Computed values

- trigonal Pb2CoZnO2Se2 (P3m1, #156): HLE17 (remark: not the ground state) largest spin moment on one atom 2.438 μB
- trigonal AgCuF6 (P312, #149), +1.2% shear strain between [11-20] and [1-100]: PBEsol largest spin moment on one atom 0.620 μB, energy relative to the unstrained cell 0.136 meV/atom, shear stress 0.303 GPa
- CeIrSi3 (I4mm): LDA (VWN) (remark: doubtful) largest spin moment on one atom 0.160 μB
- TiVS4 (P2/m): LDA largest spin moment on one atom 0.000 μB, spin polarisation near the Fermi level 15.50 %
- tetragonal manganous sulfide (I-4m2, #119): r2SCAN0 largest spin moment on one atom 4.502 μB [measured: MnS (Fm-3m): ordered moment = 4.54 μB (powder, for Mn, 4.2 K, neutron diffraction)]
- orthorhombic iron(IV) fluoride (Cmmm, #65): r²SCAN (remark: not the ground state) largest spin moment on one atom 3.191 μB
- alpha-AuO2F6: B3LYP largest spin moment on one atom 0.328 μB
- AgMnInTe3 (P1), +1.5% biaxial strain in the (100) plane: r2SCANh largest spin moment on one atom 4.437 μB
- rhombohedral CaMnF6 (R-3, #148), +1.5% biaxial strain in the (0001) plane, other dimensions held: HISS largest spin moment on one atom 2.651 μB
- SrMoF6 (I4/m), -2% uniaxial strain along [110]: r²SCAN largest spin moment on one atom 1.261 μB, uniaxial stress, positive in tension -0.513 GPa
- tetragonal iron thiogallate (P-42m, #111): r2SCAN+SOC (remark: not the ground state) largest spin moment on one atom 3.394 μB, largest orbital moment on one atom, in size 0.064 μB
- cubic Mg3FeO4 (Pm-3m, #221): PBEsol (remark: not the ground state) largest spin moment on one atom 3.329 μB
- monoclinic HfVI6 (C2/m, #12), +1.5% biaxial strain in the (0001) plane: LDA largest spin moment on one atom 2.687 μB
- rhombohedral KFe2IO6 (R3, #146): LDA+U largest spin moment on one atom 4.077 μB
- orthorhombic ScFeO3 (Amm2, #38), on the lattice of TiFeO3: r²SCAN largest spin moment on one atom 3.873 μB [measured: unstrained ScFeO3 (R3c): ordered moment = 3.71 μB (for Fe, roughly, at 5 K)]
- ilmenite-type sodium manganese trichloride, +3% biaxial strain in the (11-20) plane: LMBJ largest spin moment on one atom 4.511 μB